Calculated properties

compound; symmetry; system; observed; method; remark; result
Ba2CuO2Br; R-3m; -; volume = 25.94 Å³/atom (diffraction); PET-OMAD-S (machine-learned potential); -; volume 25.5 Å³ per atom
Ag2HgGeSe2Te2; Fmm2, orthorhombic; +3% uniaxial strain along [100], other dimensions held; -; LDA; -; "energy relative to the unstrained cell 5.490 meV/atom; uniaxial stress, positive in tension 2.056 GPa"
SrLa2S2F4; I4/mmm; +1% biaxial strain in the (001) plane; -; HSE06; without LO-TO splitting; highest zone-center phonon 374 cm⁻¹
VCu2Al; Fm-3m, cubic; -; -; LDA; -; magnetic moment 0.33 μB per atom
InAlO3; R3c, rhombohedral; -; -; TASK; -; electron effective mass 0.35 electron masses
hexagonal Sb2Te; -; +1.6% uniaxial strain along [1-100], other dimensions held; -; rVV10; -; lowest optical phonon at the zone centre (negative if imaginary) 23.18 cm⁻¹
Rb2VMnF6; Fm-3m, cubic; -; -; PBEsol; -; lowest optical phonon at the zone centre (negative if imaginary) 85.80 cm⁻¹
Mg2PtO4; Pbam, orthorhombic; -; -; MACE-MPA-0 (machine-learned potential); -; "shear modulus (Hill average) 57.54 GPa; Young's modulus (Hill average) 151.2 GPa; Poisson's ratio (Hill average) 0.314; longitudinal speed of sound in a polycrystal 5.514 km/s; transverse speed of sound in a polycrystal 2.872 km/s; elastic Debye temperature 437.4 K"
Sc2CdGa3; P3m1; -; -; PBEsol; -; "elastic constant C33 132.3 GPa; elastic constant C44 67.40 GPa; Drude plasma energy (mean over directions) 3.251 eV; Drude plasma energy (in the basal plane) 3.711 eV; Drude plasma energy (along c) 2.040 eV; resistivity times mean free path, ρλ (mean over directions) 21.03 10⁻¹⁶ Ω m²"
SnGeP2; I-42d, tetragonal; -; -; SCAN; doubtful: it includes the strain energy of another functional's geometry; formation energy 0.21 eV per atom
RuPt3; Pm-3m, cubic; -; -; LDA; -; volume 14.4 Å³ per atom
Au5Ni; P4/mmm, tetragonal; -; -; SOGGA; -; formation energy 0.02 eV per atom
SiP; R3m, rhombohedral; +3% uniaxial strain along [1-100]; unstrained SiP (Cmc21): volume = 20.64 Å³/atom (293 K, diffraction); rev-vdW-DF2; -; volume 20.7 Å³ per atom
In4GaAs4Sb; I-4m2, tetragonal; +0.75% biaxial strain in the (001) plane; -; PBE0; -; calculated band gap 0.60 eV
In2Ga5N7; I-4m2, tetragonal; -; -; PET-OMAD-S (machine-learned potential); -; formation energy -0.40 eV per atom
LiGaSe2; I-42d; -; -; PBEsol; -; electron effective mass 0.23 electron masses